First-principles data

crystal  symmetry  system  theory  remark  result  lab value
Zr2CoNiSi4  Pm  +0.75% biaxial strain in the (001) plane  DFT-PBEsol  -  first-shell Ni bond distance (max.) 2.635 angstrom; ε$_{zz}$ (z normal to the (001) plane) -0.584 %  -
CsHf$_{2}$O$_{6}$Y  P4/mmm  -  DFT-PBE  doubtful  directionally averaged hole effective mass (harmonic mean) 1.557 m_0  -
GaO$_{6}$Sc$_{3}$  R3  (0001) plane strained biaxially by -2%  DFT-r2SCAN  -  a-axis length 5.157 angstrom; lattice parameter c 14.33 angstrom; mass density 4.537 g/cm³; mean NN distance 1.996 angstrom; minimum first-shell distance around Ga 1.946 angstrom; first-shell Ga bond distance (max.) 2.078 angstrom  -
Na$_{2}$NbO$_{6}$Ta  P4/mmm  -  r2SCAN+rVV10  -  calculated smallest direct gap 2.405 eV  -
CdO$_{2}$Zn  P3m1  -  HSE03  -  calculated smallest direct gap 1.222 eV  -
Cs$_{5}$LiS$_{3}$  P$\bar{6}$2m  P = 2 GPa  DFT (LDA)  -  calculated energy gap 1.13 eV  -
B$_{4}$Ce$_{2}$Pt$_{3}$Ru$_{3}$  P6/mmm  -  DFT-PBEsol  doubtful  total magnetic moment per atom 0.06 μB per atom  -
KO$_{3}$Ta  Pm$\bar{3}$m  uniaxially strained by -1.5% along [110]  HSE06@PBE  -  calculated energy gap 3.91 eV  unstrained KO3Ta (perovskite, Pm-3m): band gap 3.5 eV
NbO$_{4}$V  Imm2  -  DFT-PBE  doubtful  near-Fermi-level density of states (DOS, window half-width ≈ 0.2 eV) 0.173 states/eV per atom; spin polarisation in the vicinity of the Fermi level 85.44 %; maximum local spin moment 1.604 Bohr magnetons  -
beta-Co  -  -  MACE-MPA-0 (machine-learned potential)  -  highest Γ-point phonon frequency of the simulation cell 230.3 1/cm  -
Mo$_{3}$NbS$_{8}$  P$\bar{6}$m2  -  rev-vdW-DF2  -  near-Fermi-level density of states (DOS, window half-width ≈ 0.4 eV) 0.204 states/eV per atom  -
F$_{2}$Hg  Fm$\bar{3}$m  -  DFT-PBEsol  -  bulk modulus B 102 GPa  bulk modulus 94.4 GPa (powder, high-pressure X-ray diffraction)
CdGe$_{2}$MgO$_{4}$  P4mm  -  r2SCAN+rVV10  -  conduction-band effective mass 0.51 m_0  -
AgCuS$_{3}$Zr  Cmcm  -  PET-OMat-S (machine-learned potential)  without LO-TO splitting  highest phonon wavenumber at q = 0 (without LO–TO splitting) 329 1/cm  -
HfTe2  -  sheet, +2% biaxial strain in its plane  DFT-PBE  doubtful  work function Φ 4.72 eV  -
GeSc$_{2}$SeTe$_{3}$  Imm2  uniaxially strained by +1.5% along [001]  DFT-PBEsol  -  average volume per atom 27.0 Å³/atom  -
BaMnPSb  I4/mmm  -  SevenNet-0 (machine-learned potential)  -  formation energy per atom -0.65 eV per atom  -
N$_{5}$Sc$_{4}$Y  I4/m  (110) plane strained biaxially by +2%  DFT-r2SCAN  -  average volume per atom 12.4 Å³/atom  -
BaH2  P63/mmc  -  SevenNet-l3i5+D3(BJ) (machine-learned potential)  -  average volume per atom 16.7 Å³/atom  BaH2 (Pnma): volume 18.54 Å³/atom (diffraction)
ScGe2SbTe5  P3m1  -0.75% biaxial strain in the (0001) plane  HSE03  -  calculated energy gap 0.59 eV  -
Y2C2N4O  C2/c  +1% biaxial strain in the (001) plane  MACE-MPA-0 (machine-learned potential)  -  strain-induced change in total energy 1.645 meV atom⁻¹; avg. in-plane stress (+ = tension) 2.058 GPa  -
BGaN$_{4}$Y$_{2}$  Pm  -  DFT-PBE  doubtful  directionally averaged hole effective mass (harmonic mean) 0.831 m_0  -
C$_{3}$Ge$_{2}$  R3m  P = 4 GPa  rVV10  -  near-Fermi-level density of states (DOS, window half-width ≈ 0.2 eV) 0.157 states/eV per atom  -
15R-SZn  -  -  DFT-PBE  -  average volume per atom 20.3 Å³/atom  volume 19.85 Å³/atom (15-layer polytype, diffraction)